At the GGA-PBE level, Bi2TbO4I in P4/mmm shows a bulk modulus of 64 GPa.

At the r²SCAN level, SnTi5 in Cmmm shows a bulk modulus of 114 GPa.

At the r²SCAN level, Ta3TiB2N2 in Pmmn shows a bulk modulus of 309 GPa.

At the r²SCAN level, TcN in P63mc (no spin) shows a bulk modulus of 283 GPa.

According to r2SCAN+rVV10, Zn2Mg2NaSb3 in R-3m has a bulk modulus of 34 GPa.

At the r²SCAN level, Ti3Ga in Pm-3m shows a bulk modulus of 122 GPa.

At the r2SCAN+rVV10 level, AuBa2N in P63/mmc shows a bulk modulus of 43 GPa.

According to r²SCAN, OsTcVGe in F-43m has a bulk modulus of 284 GPa.

According to r²SCAN, AlTiSc2C4 in Immm has a bulk modulus of 190 GPa.

At the r²SCAN level, AlCsGeSi4 in Ama2 shows a bulk modulus of 62 GPa.

According to GGA-PBE, FeMn in P4/mmm has a bulk modulus of 185 GPa.

In the lab, Cd3P2 (P42/nmc) shows a bulk modulus of 64.7 GPa (powder, 295 K, synchrotron X-ray diffraction in a diamond-anvil cell). According to r2SCAN+rVV10, tricadmium diphosphide (Cd3P2) in Pn-3m has a bulk modulus of 65 GPa.

At the r²SCAN level, Co2ThSi2 in I4/mmm shows a bulk modulus of 157 GPa.

At the r2SCAN+U level, Pa2CoCeO8 in P42/nnm shows a bulk modulus of 191 GPa.

Experimentally, WB (I41/amd) has a bulk modulus of 381 GPa (powder, radial X-ray diffraction in a diamond anvil cell to 36 GPa). According to r²SCAN, β-WB in Cmcm has a bulk modulus of 361 GPa.

According to r²SCAN, Ba2Ir3B2 in R-3m (no spin) has a bulk modulus of 134 GPa.

At the r²SCAN level, ZrRbS2 in P63/mmc shows a bulk modulus of 59 GPa.

At the r²SCAN level, Sn2Cu4Th3 in P-3m1 shows a bulk modulus of 90 GPa.

According to r²SCAN, IrTa3 in Pm-3n has a bulk modulus of 260 GPa.

According to r2SCAN+rVV10, V2NbNaO8 in P21 has a bulk modulus of 51 GPa.

At the r²SCAN level, EuTl3 in Pm-3m shows a bulk modulus of 37 GPa.

At the GGA-PBE level, Al2Ru in Fddd shows a bulk modulus of 168 GPa.

At the GGA-PBE level, InAu8Y in P4/m shows a bulk modulus of 111 GPa.

At the r²SCAN level, osmium(VI) oxide (OsO3) in Pm-3m shows a bulk modulus of 257 GPa.

In experiments on CdTe (cubic ZnS type, F-43m), the bulk modulus is 42 GPa (mean cation polyhedral modulus, equals crystal's by symmetry). According to r2SCAN+rVV10, cadmium(II) telluride (CdTe) in P-3m1 has a bulk modulus of 23 GPa.

According to r2SCAN+rVV10, CuRbSb2Se2S2 in Cmcm has a bulk modulus of 48 GPa.

At the r2SCAN+rVV10 level, SnCoCsO4 in Pmmn shows a bulk modulus of 85 GPa.

At the r²SCAN level, Cr2BeB2 in Immm shows a bulk modulus of 235 GPa.

According to r²SCAN, IrPtLi2Te4 in P-3m1 has a bulk modulus of 47 GPa.

According to r2SCAN+rVV10, Bi4Mg5Gd in P-3m1 has a bulk modulus of 44 GPa.

At the r²SCAN level, ScPtZn2 in Fm-3m shows a bulk modulus of 141 GPa.

According to r²SCAN, ZnSn2Sb2 in P-3m1 has a bulk modulus of 36 GPa.